AgCuCl2 (space group R-3m) by DFT (PBE) -> formation energy from the elements -0.33 eV per atom
ScAlN2 (space group R-3m) by GW (G0W0 from PBE) -> calculated energy gap 1.96 eV
In4GaSb5 (space group R3m), ε_[11-20] = +1%, uniaxial by DFT (PBE) -> lattice parameter along the a axis 4.636 angstrom, unit cell dimension c 56.68 angstrom, theoretical density 5.338 g cm⁻³, average nearest-neighbour interatomic distance 2.818 angstrom, shortest center-to-vertex distance in the Ga coordination polyhedron 2.703 angstrom, distance from Ga to its farthest first-shell neighbor 2.803 angstrom
WMoS4 (space group Pm), +0.75% biaxial strain in the (001) plane by rev-vdW-DF2 (remark: doubtful) -> effective mass of electrons 0.63 m_e
HgSO4 (space group F-43m) by MACE-MPA-0+D3(BJ) (machine-learned potential) -> lowest zone-center optical phonon frequency (negative if imaginary) -125.4 cm-1
AlB7Sb8 (space group Pmm2) by rev-vdW-DF2 -> formation energy from the elements 0.91 eV per atom
10H-ZnS, ε_[11-20] = -1.5%, uniaxial by r2SCAN meta-GGA -> calculated energy gap 2.70 eV [experiment: unstrained ZnS (phase not stated): band gap = 3.6 eV (300 K)]
Fe7Ni (space group Im-3m), +0.8% biaxial strain parallel to (111) by CHGNet 0.3.0 (machine-learned potential) -> volume per atom 11.7 Å³ per atom
In7P6As (space group R3m), -0.8% biaxial strain parallel to (0001) by DFT (PBEsol) -> calculated energy gap 0.29 eV
SrZn2Sb2 (space group P-3m1) by SevenNet-0 (machine-learned potential) -> volume per atom 28.0 Å³ per atom [experiment: volume = 27.06 Å³/atom (diffraction)]
HfTi3Si3Ge (space group Pm) by revPBE -> calculated energy gap 0.00 eV
PbGe2Te3 (space group Immm) by PET-OMat-S (machine-learned potential) -> formation energy from the elements -0.16 eV per atom
Al2TaNbO8 (space group Cm), +3.6% (001) biaxial strain, out-of-plane dimension fixed by DFT (PBE) -> effective mass of electrons 1.69 m_e
GaAlN2 (space group P3m1), +0.5% biaxial strain parallel to (0001) by CHGNet 0.3.0 (machine-learned potential) -> total energy per atom referenced to zero strain 0.543 meV per atom, mean in-plane normal stress in the tension-positive convention 1.469 GPa
PbMnI4 (space group R-3m), +0.5% biaxial strain in the (0001) plane by DFT-LDA -> magnetization M 0.83 μB per atom
TiGeO4 (space group P21/c) by SCAN -> calculated smallest direct gap 1.959 eV
2H delafossite AgAlO2, +0.5% biaxial strain parallel to (0001) by DFT (PBEsol) -> total energy per atom referenced to zero strain 0.497 meV per atom, mean in-plane normal stress in the tension-positive convention 1.791 GPa
Zr2SSe3, isolated sheet by DFT (PBEsol) (remark: doubtful: it includes the strain energy of another functional's geometry) -> formation energy from the elements -1.44 eV per atom
InYSb2N4 (space group Pmm2) by PET-OMAD-S (machine-learned potential) -> lowest zone-center optical phonon frequency (negative if imaginary) -248.9 cm-1
SnSiO4 (space group P21/c) by r2SCAN meta-GGA -> formation energy from the elements -2.31 eV per atom
PdAuBi8 (space group C222), -0.75% uniaxial strain along [010] by DFT (PBEsol) -> volume per atom 28.2 Å³ per atom
CaCo2Ge2 (space group I4/mmm) by MS2 -> calculated energy gap 0.00 eV
HfTiSi4 (space group F222) by DFT (PBE) -> volume per atom 15.3 Å³ per atom
Si (space group C2/m), +0.8% biaxial strain parallel to (001) by r2SCAN meta-GGA -> volume per atom 21.2 Å³ per atom [experiment: unstrained Si (Fd-3m): volume = 20.02 Å³/atom (diffraction)]
MgCoO2 (space group R-3m) by PET-OMat-S (machine-learned potential) -> c44 95.46 GPa, Poisson's ratio from the Hill-averaged bulk and shear moduli 0.214, polycrystalline longitudinal elastic wave velocity vl 7.544 km/s, vt (polycrystal) 4.551 km/s, θD from the mean sound velocity 702.9 K
SbNbC2, sheet by PBE+SOC -> calculated energy gap 0.73 eV
Nd3Fe2Ga2 (space group Pnma) by DFT (PBE) -> lattice parameter along the a axis 17.01 angstrom, b lattice parameter 4.073 angstrom, unit cell dimension c 8.919 angstrom
B5AlSb6 (space group Cm) by SevenNet-0 (machine-learned potential) -> modulus of rigidity (Hill average) 32.37 GPa, isotropic Young's modulus in the Voigt–Reuss–Hill (VRH) scheme 87.47 GPa, Poisson's ratio from the Hill-averaged bulk and shear moduli 0.351, Vickers hardness (empirical model) 4.888 GPa, polycrystalline longitudinal elastic wave velocity vl 4.979 km/s, vt (polycrystal) 2.386 km/s
NaCl-type LiBr, P = 1.5 GPa by r2SCAN meta-GGA -> effective mass of electrons 0.37 m_e
Ge2ScGaTe5 (space group P3m1) by DFT-LDA -> volume per atom 25.9 Å³ per atom
MgZnSiO4 (space group C2/m), [010] axis strained by -3%, remaining dimensions unchanged by GLLB-SC (remark: doubtful) -> hole effective mass (harmonic mean over directions) 1.675 m_e
AuCu3Sn4 (space group C2/m) by PW91 -> lowest zone-center optical phonon frequency (negative if imaginary) 46.63 cm-1